Simulation summary

formula & symmetry & case & theory & remark & result & measured \\
\hline
Co$_{21}$B$_6$Sb$_2$ & Fm-3m, No. 225 & - & DFT (r2SCAN) & the crystal is unstable & energy given off on taking up solid S 1.12 eV per S atom & - \\
KNaPdC$_2$ & P-3m1, No. 164 & - & r2SCAN+rVV10 & - & shear modulus 15 GPa; Young's modulus 40 GPa & - \\
Bi$_4$Al$_3$I$_{13}$ & Cm, No. 8 & - & r2SCAN+D4 & - & formation energy -0.55 eV per atom & - \\
CuMnF$_4$ & Pmc2$_1$, No. 26 & - & r2SCAN+U & - & largest atomic moment 4.16 μB; magnetisation 0.58 T; size of the spin polarisation at Fermi level 100 % & - \\
ThMgSi & I4/mmm & - & DFT (r2SCAN) & - & volume 23.4 Å³ per atom & - \\
SrZnSi$_2$N$_4$ & P-62c, No. 190 & - & the RPA on formation and cohesion (on PBEsol's orbitals) & - & formation energy by the RPA -1.06 eV per atom; cohesive energy by the RPA 4.87 eV per atom & - \\
CsBiO2 & P21/c & - & r2SCAN+rVV10 & - & magnetic moment 0.00 μB per atom & - \\
Gd$_4$Sc$_2$O$_9$ & C2/m, No. 12 & - & DFT (r2SCAN) & - & density 7.14 g/cm³; energy above competing phases 34 meV/atom; cohesive energy 7.06 eV/atom & - \\
barium metasilicate & Pnma, No. 62 & - & hybrid DFT (HSE06) & - & theoretical least direct gap 5.81 eV & - \\
Na$_2$SiSe$_3$ & P-1, No. 2 & - & DFT (r2SCAN) & - & density 2.83 g/cm³; energy above competing phases 70 meV/atom; cohesive energy 3.35 eV/atom & - \\
1T-stannic sulfide & - & - & HSE06+D3 & - & formation energy -0.52 eV per atom & formation enthalpy -153.6 kJ/mol, or -0.5307 eV/atom (hexagonal, 298.15 K) \\
pyrite-type nickel diarsenide & Pa-3, No. 205 & - & DFT-PBE & - & volume 16.2 Å³ per atom & volume 16.01 Å³/atom (diffraction) \\
NaCdSb & Pnma, No. 62 & - & hybrid DFT (HSE06) & - & theoretical band gap 0.63 eV & - \\
LiLuCl$_2$ & P6$_3$/mmc, No. 194 & no spin & DFT (r2SCAN) & - & formation energy -1.66 eV per atom & - \\
UFeB$_4$ & Cmmm, No. 65 & - & DFT (r2SCAN) & - & volume 9.6 Å³ per atom & - \\
YAuSe$_2$ & Pnnm, No. 58 & - & r2SCAN+rVV10 & - & density 7.34 g/cm³; energy above competing phases 70 meV/atom; cohesive energy 4.72 eV/atom & - \\
BaNbS$_3$ & P6$_3$/mmc, No. 194 & - & DFT (r2SCAN) & - & volume 23.8 Å³ per atom & - \\
calcium fluorotitanate & Imma, No. 74 & - & hybrid DFT (HSE06) & - & theoretical least direct gap 5.02 eV & - \\
TaCo$_5$ & F-43m, No. 216 & - & DFT (r2SCAN) & - & formation energy -0.02 eV per atom & - \\
rock-salt SrO & Fm-3m & - & HSEsol & - & formation energy -2.86 eV per atom & formation enthalpy -590.4 kJ/mol (298 K) \\
MoBr$_2$F & Pmmn, No. 59 & - & r2SCAN+rVV10 & - & volume 24.5 Å³ per atom & - \\
wurtzite cobaltous oxide & - & - & r2SCAN+U+rVV10 & - & largest atomic moment 2.45 μB; magnetisation 0.00 T; lead of parallel spins over the best other order -58.8 meV per magnetic atom & CoO (Fm-3m): ordered moment 3.8 μB (for Co, bulk) \\
elpasolite K$_2$NaTiF$_6$ & - & - & DFT-PBE & - & magnetic moment 0.10 μB per atom & - \\
Hf$_2$VTe$_2$ & I4/mmm, No. 139 & no spin & r2SCAN+rVV10 & - & formation energy -0.58 eV per atom & - \\